{"compound": "Ca3WO6", "space_group": "R-3", "method": "r2SCAN", "mean Ca Bader volume [Å3]": 12.0, "mean W Bader volume [Å3]": 8.6, "mean O Bader volume [Å3]": 15.7}
{"compound": "CaV3O5", "space_group": "P21/m", "method": "r2SCAN+U", "elastic stiffness constant C11 [GPa]": 327, "elastic stiffness constant C12 [GPa]": 99.2, "elastic stiffness constant C13 [GPa]": 131, "elastic stiffness constant C22 [GPa]": 295, "elastic stiffness constant C23 [GPa]": 119, "elastic stiffness constant C33 [GPa]": 245}
{"compound": "tetragonal PtTa₂Ti", "space_group": "P4₂/mmc, tetragonal", "method": "r2SCAN", "D(EF) with spin-orbit interaction [per eV per atom]": 0.45, "cohesive energy Ec including the spin-orbit interaction [eV/atom]": 6.79}
{"compound": "monoclinic ScBi₂Tl₃S₆", "space_group": "C2/m, monoclinic", "method": "HSE06", "calculated direct gap Eg^dir [eV]": 1.83, "calculated energy gap including spin-orbit interaction [eV]": 1.04, "calculated direct band gap with SOC [eV]": 1.47}
{"compound": "tetragonal Pt₂Pd₄La₂Si", "space_group": "I4/mmm, tetragonal", "method": "r2SCAN", "volume per atom [Å^3/atom]": 19}
{"compound": "rhombohedral SnTl₃Na₃I₈", "space_group": "R3̄m, rhombohedral", "method": "r2SCAN+rVV10", "formation energy [eV/atom]": -1.0}
{"compound": "rhombohedral SnBi₂BaS₆", "space_group": "R3, rhombohedral", "method": "r2SCAN+rVV10", "mean Ba Bader volume [Å3]": 27.9, "mean Bi Bader volume [Å3]": 22.8, "mean Sn Bader volume [Å3]": 15.3, "mean S Bader volume [Å3]": 30.6}
{"compound": "Sr3Pd4Ga4", "space_group": "I-43m", "method": "r2SCAN", "Pd–Ga nearest-neighbor distance [Å]": 2.45, "Sr–Ga nearest-neighbor distance [Å]": 3.22}
{"compound": "CoCuSb2", "space_group": "P-3m1", "method": "r2SCAN", "D(EF) with spin-orbit interaction [per eV per atom]": 0.64}
{"compound": "hexagonal Ag₆Y₂Ca", "space_group": "P6/mmm, hexagonal", "method": "r2SCAN", "Y 4d orbital occupancy per atom": 2.1, "barycentre of the filled part of the Y 4d band referenced to the Fermi energy [eV]": -2.05, "Ag 4d orbital occupancy per atom": 9.8, "barycentre of the filled part of the Ag 4d band referenced to the Fermi energy [eV]": -5.05}
{"compound": "trigonal OsCrRbO₆", "space_group": "P312, trigonal", "method": "r2SCAN shifted to the HSE06 gap", "RI at 589 nm (polarization ⊥ c)": 2.26, "refractive index along the c axis at 589 nm": 2.20}
{"compound": "rhombohedral Y₄Ba₃O₉", "space_group": "R32, rhombohedral", "method": "GW (G0W0@r2SCAN)", "calculated energy band gap [eV]": 5.2, "measured": "Y4Ba3O9 (R3): band gap 5.59 eV (powder, diffuse reflectance)"}